Calculated properties

## tetragonal RbKBrI [P4/mmm, No. 123], +1.6% biaxial strain in the (110) plane, other dimensions held
DFT (r2SCAN) results
calculated direct gap E_g,dir: 4.613 eV

## trigonal W3TaS2Se4Te2 [P3m1, No. 156], P3m1 order with 4% unlike pairs
DFT (LDA) results
electronic density of states near the Fermi level (within about 0.4 eV): 0.233 states/eV per atom

## Ba2HfGeO6 [P4/mmm]
SevenNet-l3i5 (machine-learned potential) results
E_f: -2.73 eV per atom

## rhombohedral LaCuN3 [R-3m, No. 166], on the lattice of LaCuO3
DFT (LDA) results
electronic density of states near the Fermi level (within about 0.4 eV): 0.694 states/eV per atom

## rhombohedral LiYbO2 [R-3m, No. 166]
DFT (PBEsol) results
electron effective mass m*: 0.76 m₀

## Fe3Si [Fm-3m]
PBEsol+DMFT results
largest persistent d-electron local moment in the paramagnet: 2.356 μB
highest instantaneous on-site magnetic moment of the d electrons: 2.617 μB

## monoclinic C4H7BrINS2 [Cc, No. 9]
SCAN0 results
calculated direct gap E_g,dir: 4.552 eV

## C54 TiSi2, +0.75% shear strain between [100] and [001]
hybrid DFT (HSE06) results
calculated energy band gap: 0.00 eV
experiment: unstrained TiSi2 (Fddd): band gap 0 eV (a metal, no gap)

## monoclinic ZnPbHg6Se8 [Pm, No. 6]
PET-OMat-S (machine-learned potential) results
cell volume per atom: 30.9 A^3/atom

## orthorhombic HfTi3O8 [Immm, No. 71], +0.8% uniaxial strain along [100]
r2SCAN+D3(BJ)-ATM results
calculated energy band gap: 2.37 eV

## tetragonal GdPt3Ge [P4mm, No. 99]
DFT (LDA) results
electronic density of states near the Fermi level (within about 0.2 eV): 0.475 states/eV per atom
spin polarization near the Fermi level: -11.52 %
largest atomic spin magnetic moment: 6.873 μB

## Cs2SiF6 [Fm-3m]
DFT (r2SCAN) results
remark: without LO-TO splitting
ω_max(Γ): 719 1/cm
experiment: highest zone-centre phonon 723 cm⁻¹ (powder, infrared absorption in Nujol mull)

## Ba4Hf3SnO12 [P4/mmm]
SevenNet-l3i5 (machine-learned potential) results
lowest zone-centre optic mode frequency (negative when imaginary): 55.50 1/cm

## tetragonal SrAu4As4 [I4/m, No. 87]
DFT (PBEsol) results
electronic density of states near the Fermi level (within about 0.2 eV): 0.259 states/eV per atom

## tetragonal Ca2AuCu4As3 [P-4m2, No. 115], +2.4% biaxial strain in the (001) plane, other dimensions held
v2-sregTM results
electronic density of states near the Fermi level (within about 0.2 eV): 0.328 states/eV per atom

## tetragonal CsRbMg2Bi2 [P4mm, No. 99]
GW (G₀W₀@HSE06) results
calculated direct gap E_g,dir: 1.432 eV